Computed values

- Ga2O3 (space group Pbca): GW (G₀W₀@PBE) theoretical smallest direct gap 4.339 eV; vs lab value: Ga2O3 (β, C2/m): smallest direct gap = 4.9 eV (ARPES)
- GaTi3 (space group I4/mmm), +1% equibiaxial strain in (001): DFT (PBEsol) volume 16 Å³ per atom; vs lab value: unstrained GaTi3 (P63/mmc): volume = 16.54 Å³/atom (diffraction)
- Hg2Cs2Br2I3Cl (space group Pm), ε_[001] = -0.8%, uniaxial: HSE06 hybrid DFT (remark: doubtful: it relaxed to a cell whose proportions differ from the given one's by over 8%) volume 49 Å³ per atom
- GeBr3 (space group R-3), constrained to the SiBr3 lattice: HLE16 theoretical smallest direct gap 2.981 eV
- HgMn5S4Se2 (space group P3m1): HSE06 hybrid DFT magnetic moment 2.1 μB per atom
- C7H10Se5 (space group P1): r2SCAN+rVV10 density 2.842 g/cm³, mean distance to the nearest neighbour 1.294 Å, lattice constant a 5.996 Å, mean distance from the Se site to its first shell of neighbours 1.803 Å
- PtSn2TiS8 (space group Cm): DFT-LDA (remark: doubtful: it includes the strain energy of another functional's geometry) formation energy -0.8 eV per atom
- RhV (space group Pmma), constrained to the NbRh lattice: r2SCAN meta-GGA theoretical band gap 0.0 eV
- YBiTe (space group P4/nmm): PET-OMat-S (machine-learned potential) (remark: without LO-TO splitting) highest zone-center phonon 143 cm⁻¹
- AlFeKH6 (space group P312), constrained to the KOsAlH6 lattice: GW (G₀W₀@r2SCAN) theoretical band gap 2.6 eV
- Rh2V5Ta (space group P-4m2), -1% equibiaxial strain in (001): BEEF-vdW volume 14 Å³ per atom
- Rb2CuBr7 (space group I4/mmm): r2SCAN meta-GGA (remark: doubtful) hole mass (harmonic mean over directions) 5.239 m_e